{"formula": "Ge2SSe", "case": "sheet, +1% biaxial strain in its plane", "xc": "PBE", "EA [eV]": 3.34}
{"formula": "InGaZnO4 (indium gallium zinc oxide)", "sg": "R3m", "xc": "LDA", "remark": "without LO-TO splitting", "ω_max(Γ) [1/cm]": 654}
{"formula": "CsCl-type ZrIr", "xc": "r2SCAN", "remark": "doubtful", "mean density of states in a window of roughly ±0.2 eV centred on E_F [states/eV per atom]": 0.983, "average electron speed at the Fermi level [10⁵ m/s]": 5.254}
{"formula": "Nb1 Ru2 Ta1", "sg": "P4/mmm", "xc": "PET-OMat-S (machine-learned potential)", "G_VRH [GPa]": 75.08, "modulus of elasticity (Hill average) [GPa]": 202.7, "c11 [GPa]": 353.9, "c12 [GPa]": 148.7, "c13 [GPa]": 176.5, "c33 [GPa]": 312.0}
{"formula": "Sr2FeBiO6", "sg": "Fm-3m", "xc": "PET-OMat-S (machine-learned potential)", "remark": "not the ground state", "mean atomic volume [Å^3/atom]": 13.9}
{"formula": "Cl6 Cs2 Ge1 Sn1", "sg": "P4/mmm", "xc": "PBEsol", "remark": "doubtful: the gap is so narrow that the bands may be inverted", "m_e* [m₀]": 0.13}
{"formula": "Cd2 Se1 Te1", "sg": "P3m1", "xc": "PET-MAD-S 1.6 (machine-learned potential)", "enthalpy of formation [eV/atom]": -0.65}
{"formula": "Ga2ScN3", "sg": "P63mc", "xc": "HSE06", "calculated smallest valence-to-conduction band gap at the same k-point [eV]": 3.209}
{"formula": "W3Mo2Si10", "sg": "C2/m", "xc": "PBEsol", "mean atomic volume [Å^3/atom]": 13.3}
{"formula": "PdRuCo4Pt2", "sg": "P2/m", "xc": "MACE-MPA-0 (machine-learned potential)", "remark": "without LO-TO splitting", "ω_max(Γ) [1/cm]": 223}
{"formula": "Hg1 S2 Zn1", "sg": "P3m1", "xc": "LDA", "enthalpy of formation [eV/atom]": -0.58}
{"formula": "Ge1 O8 Si2 Zr1", "sg": "I-4m2", "xc": "LDA", "calculated smallest valence-to-conduction band gap at the same k-point [eV]": 0.953}
{"formula": "Cu4 In3 Sn1", "sg": "Pmm2", "case": "[100] axis strained uniaxially by +1%", "xc": "PBEsol", "mean density of states in a window of roughly ±0.2 eV centred on E_F [states/eV per atom]": 0.313, "elastic strain energy [meV per atom]": 0.295, "σ (uniaxial, tension positive) [GPa]": 0.516}
{"formula": "trigonal Te", "sg": "P3121", "observed": "highest zone-centre phonon = 140 cm⁻¹ (trigonal, 300 K, Raman scattering)", "xc": "PBE+D3", "remark": "without LO-TO splitting", "ω_max(Γ) [1/cm]": 127}
{"formula": "Ag1 Nb1", "sg": "Pmma", "xc": "PBE", "mean density of states in a window of roughly ±0.2 eV centred on E_F [states/eV per atom]": 0.636, "average electron speed at the Fermi level [10⁵ m/s]": 4.599}
{"formula": "Bi3 Se1 Te2", "sg": "P3m1", "xc": "PET-OMat-S+D3(BJ) (machine-learned potential)", "lowest zone-center optical phonon frequency (negative if imaginary) [1/cm]": 17.87}